* Eu2FeH6 in Fm-3m: DFT (r2SCAN) magnetic moment per atom 1.56 μB/atom
* In4Sb3Bi in P-43m: MACE-MPA-0 (machine-learned potential) atomic volume 36.9 Å³ per atom
* Ta2NbCN2 in Pm: DFT (r2SCAN) (remark: without LO-TO splitting) ω_max(Γ) 734 cm^-1
* LiReCl6 in C2/m: BEEF-vdW magnetic moment per atom 0.25 μB/atom
* LuAlSi in Cmcm: DFT (r2SCAN) mass per unit volume 6.941 g/cc, average nearest-neighbour interatomic distance 2.691 angstrom, a 3.941 angstrom, lattice parameter b 9.997 angstrom, lattice parameter c 5.587 angstrom, mean Lu-site bond distance (CN = 17) 3.288 angstrom; vs expt.: a = 3.961, b = 10.047, c = 5.61 Å (295 K, XRD, on the paper's own axes)
* SrGa2S2Se2 in Cccm: DFT-PBEsol atomic volume 24.6 Å³ per atom
* Si in Ia-3, -1.2% uniaxial strain along [111]: DFT (r2SCAN) energy relative to the unstrained structure 1.403 meV per atom, axial stress under uniaxial loading (tensile positive) -2.082 GPa
* ScZrGe4 in F-43m: r2SCAN+SOC atomic volume 18.5 Å³ per atom